Computed values

According to optB88-vdW, Mg2Mn2Ti in I4/mmm, no. 139 (remark: doubtful) has a theoretical band-gap energy of 0.00 eV.
According to r²SCAN+rVV10, Pb5S4Te in R-3m, no. 166 has a cell volume per atom of 27.7 Å³/atom.
At the r²SCAN+D3(BJ) level, rhombohedral ClOY shows a formation energy from the elements of -3.51 eV atom⁻¹. When ClOY (P4/nmm) is measured, the formation enthalpy is -1005 kJ/mol (powder, 298 K, solution calorimetry in 4 N HCl).
At the GW (G0W0@r²SCAN) level, Br6PbPd in R-3m, no. 166 shows a theoretical band-gap energy of 1.59 eV.
According to TPSS, RhSnZn in F-43m, no. 216 (on the lattice of AgZnSn) has a density of states N(E) averaged over approximately E_F ± 0.2 eV of 0.573 states/eV per atom and a Fermi velocity averaged over the Fermi surface of 7.530 10⁵ m/s.
At the RPA@r²SCAN level, V3RuN in Pm-3m shows a formation energy from the elements of -0.57 eV atom⁻¹.
According to HSE06, OS8W3 in Cmmm, no. 65 has a cell volume per atom of 26.0 Å³/atom.
According to PET-MAD-S 1.6 (machine-learned potential), Au3NbTe4 in P-43m, no. 215 has a cell volume per atom of 30.4 Å³/atom.
According to HSE06, CrCuSe4 in P2/m, no. 10 has a cell volume per atom of 21.3 Å³/atom.
At the MS1 level, 2H-NbS2 (+2.25% shear strain between [1-100] and [0001]) shows a theoretical band-gap energy of 0.00 eV. Experimentally, unstrained NbS2 (P63/mmc) has a band gap of 0 eV (a metal, no gap).
At the r²SCAN+SOC level, Br6IrLiRb2 in P-3m1, no. 164 (+1.2% biaxial strain in the (11-20) plane) shows an E_strained − E_unstrained of 0.722 meV atom⁻¹ and an average of the two in-plane principal stresses (tension taken as positive) of 0.306 GPa.
At the r2SCAN level, GaAl5N6 in P3m1 (-2% uniaxial strain along [0001]) shows an a-axis lattice constant of 3.115 Å, a c-axis length of 14.91 Å, a calculated density of 3.828 g cm⁻³, a mean nearest-neighbour (NN) spacing of 1.875 Å, a shortest center-to-vertex distance in the N coordination polyhedron of 1.860 Å and a maximum first-shell bond length around nitrogen of 1.938 Å.
According to PBEsol+DMFT, Si6Ta2Ti in C222, no. 21 has a max. long-lived d moment (PM state) of 0.052 Bohr magnetons and a largest instantaneous d-shell moment m_inst of 1.627 Bohr magnetons.
At the PBEsol level, IrNi3Ru5 in P31m, no. 157 shows a bulk modulus B_0 of 298 GPa.
At the r²SCAN+D3(BJ)-ATM+SOC level, Mg4N6NbTa in C2, no. 5 shows a cell volume per atom of 10.3 Å³/atom.
According to r²SCANh, Si5Sn in I-4m2, no. 119 (+3.6% uniaxial strain along [110]) has a theoretical band-gap energy of 0.75 eV.
According to r2SCAN, Mg6NZn2 in P4/mmm, no. 123 has a calculated density of 3.103 g cm⁻³, a mean nearest-neighbour (NN) spacing of 2.467 Å, an a-axis lattice constant of 4.254 Å, a c-axis length of 8.591 Å and an average distance from the Mg site to the atoms in its nearest-neighbour shell of 2.820 Å.
According to HSE06, ZnAu3 in Pm-3m has a theoretical band-gap energy of 0.00 eV.
At the LDA level, GeNi2PY in I4mm, no. 107 shows a density of states N(E) averaged over approximately E_F ± 0.2 eV of 0.430 states/eV per atom.
According to r2SCAN, gamma-N5P3 (-2% uniaxial strain along [100]) has an a-axis lattice constant of 2.559 Å, a b-axis lattice constant of 12.91 Å, a c-axis length of 4.432 Å, a calculated density of 3.697 g cm⁻³, a mean nearest-neighbour (NN) spacing of 1.658 Å and a shortest center-to-vertex distance in the N coordination polyhedron of 1.560 Å. As measured, N5P3 (Imm2) has a = 2.617 Å (powder, synchrotron XRD, on the paper's own axes). As measured, unstrained N5P3 (γ, Imm2) has a density of 3.65 g/cm³.
At the r2SCAN level, Pd2V3 in I4/mmm, no. 139 shows a ρ(300 K) of 22.2 μΩ cm.
According to PBEsol, InGa3AlN5 in R3m has a cell volume per atom of 12.0 Å³/atom.
According to r²SCAN+SOC, HfV2 in I4/mmm, no. 139 has a density of states N(E) averaged over approximately E_F ± 0.2 eV of 1.103 states/eV per atom and a Fermi velocity averaged over the Fermi surface of 2.858 10⁵ m/s.
According to r2SCAN, Ag3I4Li in I-42m, no. 121 (+2% biaxial strain in the (001) plane) has a cell volume per atom of 35.1 Å³/atom.